Computed values

1. bismuth oxyselenide (#139), [001]–[100] shear strain: +1.5%: r2SCAN (remark: doubtful) harmonic mean of the directional hole effective masses 0.515 m_e [measured: unstrained Bi2O2Se (I4/mmm): hole mass = 0.3 m_e (single crystal, transverse, ARPES)]
2. Co-Pt-Ni compound Co3PtNi2 (#10): PET-OMat-S (machine-learned potential) wavenumber of the lowest-lying optical phonon at the Brillouin zone centre (negative if imaginary) 94.82 cm⁻¹